First-principles data

Q: What does r2SCAN give for tetragonal Ba₂O₆SnTi (P4/mmm) (under uniaxial strain of +2.4% in the [001] direction)?
A: The average volume per atom is 13.6 Å^3/atom.

Task: estimate the PBE result for Ba2ZrTiO6 (P4/mmm) (started as P4/mmm).
Answer: average volume per atom 14.1 Å^3/atom

Task: estimate the PBEsol result for trigonal Cu₂GaInO₄ (P3̄m1).
Answer: electron effective mass m* 0.46 m0

Q: What does LDA give for monoclinic HfNi₂Si₄Zr (Pm) ((001) in-plane biaxial strain of -3%)?
A: The lattice parameter a is 4.969 Å, the length of lattice vector b is 3.702 Å, the length of lattice vector c is 5.795 Å, the crystallographic density Dx is 7.782 g cm⁻³, the mean nearest-neighbour distance is 2.401 Å and the minimum first-shell distance around Ni is 2.327 Å.

Q: What does PBE give for tetragonal HfO₄V (P4̄m2)?
A: The average volume per atom is 10.4 Å^3/atom.

Q: What does PBE give for hexagonal O₃SnZr₂ (P6̄m2) (remark: doubtful: it relaxed to a cell whose proportions differ from the given one's by over 8%)?
A: The average volume per atom is 17.3 Å^3/atom.

Task: estimate the PET-OMat-S (machine-learned potential) result for orthorhombic Co₂Fe₄NiPt (Amm2).
Answer: G_VRH 48.14 GPa, E_VRH 132.6 GPa, Poisson's ratio νH in the Hill approximation 0.378, isotropic aggregate VP 4.898 km/s, polycrystalline shear wave velocity 2.170 km/s and Debye temperature ΘD from the average sound velocity 317.8 K

Task: estimate the LDA result for tetragonal In₂S₃ ((001) in-plane biaxial strain of -1%).
Answer: average volume per atom 22.9 Å^3/atom
As measured, unstrained In2S3 (I41/amd) has a volume of 23.49 Å³/atom (293 K, diffraction).

Q: What does PBEsol give for orthorhombic Fe₅NiPt₂ (Cmmm)?
A: The calculated band gap Eg is 0.00 eV.

Task: estimate the PBE+U result for orthorhombic As₆Eu₂Sn₂Sr₃ (Pbam).
Answer: formation energy from the elements -0.90 eV atom⁻¹

Task: estimate the LDA result for tetragonal CrCuGaMn (P4mm) (12 GPa).
Answer: average DOS within approximately ±0.4 eV of the Fermi level 0.599 states/eV per atom and highest spin magnetic moment among all atomic sites 2.568 μB

Q: What does AM05 give for tetragonal As₂BaMn₂ (I4/mmm) (FM ordering)?
A: The net magnetization is 0.77 Bohr magnetons per atom.

Q: What does PET-OMat-S (machine-learned potential) give for orthorhombic CoFeNiPd (Pmmm)?
A: The G_VRH is 83.10 GPa, the E_VRH is 215.9 GPa, the Poisson's ratio νH in the Hill approximation is 0.299, the isotropic aggregate VP is 5.540 km/s, the polycrystalline shear wave velocity is 2.966 km/s and the Debye temperature ΘD from the average sound velocity is 427.2 K.

Q: What does PBEsol give for monoclinic ordered Ga₁.₅Al₀.₅O₃ (Cm)?
A: The mh* (harmonic average over directions) is 3.958 m0.

Q: What does rSCAN give for W4Ag (I4/m) (remark: doubtful: it includes the strain energy of another functional's geometry)?
A: The formation energy from the elements is 0.51 eV atom⁻¹.

Q: What does PET-OMAD-S (machine-learned potential) give for monoclinic PdPt₃Si₄ (Pm)?
A: The average volume per atom is 14.8 Å^3/atom.

Q: What does rev-vdW-DF2 give for orthorhombic PdS₂ ((001) in-plane biaxial strain of -1%)?
A: The lattice parameter a is 5.460 Å, the length of lattice vector b is 5.535 Å, the length of lattice vector c is 7.534 Å, the crystallographic density Dx is 4.974 g cm⁻³, the mean nearest-neighbour distance is 2.178 Å and the minimum first-shell distance around S is 2.104 Å.
When PdS2 (Pbca) is measured, a = 5.46, b = 5.541, c = 7.531 Å (powder, on the paper's own axes). When unstrained PdS2 (orthorhombic, Pbca) is measured, the density is 4.71 g/cm³.

Q: What does PBEsol give for a 2D sheet of ReS₄Ta?
A: The mean nearest-neighbour distance is 2.393 Å, the out-of-plane distance between the outermost atoms is 3.183 Å, the lattice parameter a is 3.171 Å, the length of lattice vector b is 5.489 Å and the ⟨d⟩ from the Re site to its 6 NNs is 2.388 Å.

Task: estimate the GFN1-xTB (tight binding) result for Ga3Al5As8 (P3m1) (P3m1 order with 38% unlike pairs).
Answer: total energy with respect to the P3m1 configuration with 25% unlike-atom pairs -5.934 meV atom⁻¹

Q: What does LDA give for tetragonal ordered Hf₀.₅Zr₀.₅O₂ (I4₁/amd)?
A: The formation energy from the elements is -3.97 eV atom⁻¹.

Q: What does HSE06@PBE give for cubic Rb₄Se₄Zr (P4̄3m) (+2% equibiaxial strain in (110), other strain components zero)?
A: The calculated minimum direct band gap is 3.478 eV.

Task: estimate the PBEsol result for tetragonal Co₃Cu₃FeW (P4̄m2).
Answer: formation energy from the elements 0.16 eV atom⁻¹

Task: estimate the PBE result for tetragonal Al₄As₂NP (I4̄) (remark: doubtful).
Answer: mh* (harmonic average over directions) 1.086 m0

Q: What does WC give for orthorhombic AgAuNi₂ (Pmm2)?
A: The average DOS within approximately ±0.2 eV of the Fermi level is 1.164 states/eV per atom, the mean magnitude of the group velocity on the Fermi surface is 2.393 10⁵ m/s, the DOS spin polarization near EF is -60.61 % and the highest spin magnetic moment among all atomic sites is 0.381 μB.